Computed values

DFT-r2SCAN run on MoN (P63/mmc), +2.4% uniaxial strain along [0001], other dimensions held (remark: doubtful: the average over energy may be far from the value at the Fermi level itself, and can even change the other way) finished: DOS near E_F (about ±0.2 eV) = 0.376 states/eV per atom
DFT-PBEsol run on MgCo3Ni3Sn6 (Cmm2, No. 35) finished: distance from Ni to its farthest first-shell neighbor = 2.732 angstrom
DFT-PBEsol run on silver (Im-3m, No. 229) finished: mean atomic volume = 16.8 A^3/atom [experimental value: Ag (Fm-3m): volume = 17.06 Å³/atom (diffraction)]
DFT-PBEsol run on TiMoCSn (Pmm2), at 6 GPa finished: computed band-gap energy = 0.00 eV
DFT-PBEsol run on ordered Si2.5Ge0.5C2 (Cm, No. 8), (001) plane strained biaxially by +1.6% finished: mean atomic volume = 12.2 A^3/atom
DFT-PBEsol run on MgCd2ZnO4 (R3m) finished: computed band-gap energy = 0.25 eV
DFT-PBEsol run on InGaAlSb3 (P63mc) finished: polycrystalline shear modulus in the Voigt-Reuss-Hill approximation = 24.23 GPa, E_VRH = 62.22 GPa, elastic stiffness coefficient c11 = 82.70 GPa, elastic stiffness coefficient c12 = 34.96 GPa, elastic stiffness coefficient c13 = 24.46 GPa, elastic stiffness coefficient c33 = 98.78 GPa
DFT-PBEsol run on phoenicochroite (CrPb2O5), uniaxial strain ∥ [100]: +1.6%, transverse dimensions constant finished: lowest zone-center optical phonon frequency (negative if imaginary) = 28.83 1/cm, relative permittivity ε_r (electronic contribution, averaged over directions) = 5.342, directionally averaged long-wavelength refractive index = 2.311 [experimental value: unstrained CrPb2O5 (phoenicochroite, C2/m): refractive index = 2.34 (single crystal, at 589 nm, least principal value)]